| formula | space group | case | functional | remark | EA [eV] | experiment |
|---|---|---|---|---|---|---|
| Cs2GeCl6 | - | (111) film, about 11 Å thick, with Cu for the outermost Cs | LDA | - | 6.87 | - |
| GaN | - | (10-10) face, slab thickness = 5.5 Å | r2SCAN+D4 | - | 3.68 | electron affinity = 4.06 eV ((10-10) face, scanning tunnelling spectroscopy in vacuum) |
| BaTa2O6 | No. 55 | (100) face, slab thickness = 9.1 Å | GGA-PBEsol | - | 3.12 | - |
| GaSe | - | atomically thin sheet | GGA-PBE | - | 4.01 | - |
| InTe | No. 12 | (010) face, slab thickness = 8.9 Å | GGA-PBE | - | 4.40 | - |
| zinc-blende MgO | - | (110) face, slab thickness = 8.0 Å | r2SCAN+rVV10 | - | 2.30 | MgO (Fm-3m): electron affinity = 1.2 eV |
| ordered GeSe0.5Te0.5 | No. 8 | (010) face, slab thickness = 8.1 Å | LDA | - | 4.36 | - |
| cotunnite-type BaH2 | - | (001) face, slab thickness = 7.8 Å | GGA-PBE | - | 1.03 | - |
| ordered AlSe0.5S0.5 | - | atomically thin sheet | GGA-PBEsol | doubtful | 4.10 | - |
| BaLa2HfO6 | - | (001)-oriented film, film thickness ~9 Å, plane indexed on the ordered lattice, Bi replacing the outermost La atoms | GGA-PBE | - | 2.43 | - |
| Bi2STe2 | - | atomically thin sheet | revPBE+D3(BJ) | - | 4.30 | - |
| wurtzite AlAs | No. 186 | (11-20) face, slab thickness = 10.0 Å | GGA-PBEsol | - | 3.98 | AlAs (zincblende, F-43m): electron affinity = 3.5 eV (298 K) |
| ordered Ge0.5Si0.5O2 | No. 31 | (100) face, slab thickness = 4.1 Å | PBE0@PBE | - | 5.99 | - |
| Ga3Al2P4As | No. 160 | (11-20) face, slab thickness = 7.9 Å | HSE06 | - | 3.96 | - |
| ZrPtGe | F-43m | (110) surface, 8.7 Å film | r²SCAN | - | 3.89 | - |
| KAuCl4 | I4/mcm | (100) surface, 7.1 Å film | LDA | - | 5.53 | - |
| GaNbO4 | No. 12 | (100) face, slab thickness = 11.9 Å | HSE06@PBE | - | 3.62 | - |
| orthorhombic Sr2Si | No. 62 | (010) face, slab thickness = 10.3 Å | GGA-PBE | - | 2.47 | - |
| zinc-blende AlP | No. 216 | (110) face, slab thickness = 13.6 Å | r²SCAN | - | 4.64 | - |
| ordered GeS0.5Se0.5 | No. 11 | atomically thin sheet, number of layers: 1 | HSE06@PBE | - | 3.10 | - |
| NaAg2SbS4 | I-42m | (100) surface, 12.1 Å film | PBE+D3(BJ) | - | 4.35 | - |
| Bi2InSbS2Te4 | - | Zr-on-Bi substitution (Zr_Bi) (site 2 of 2) in a sheet, site fraction 1/4 | r²SCAN | doubtful | 4.81 | - |
| α-V2O5 | No. 59 | (010) face, slab thickness = 5.8 Å | GGA-PBEsol | - | 5.11 | V2O5 (Pmmn): electron affinity = 6.46 eV |
| ZrSSe | - | atomically thin sheet | r²SCAN | doubtful | 5.08 | - |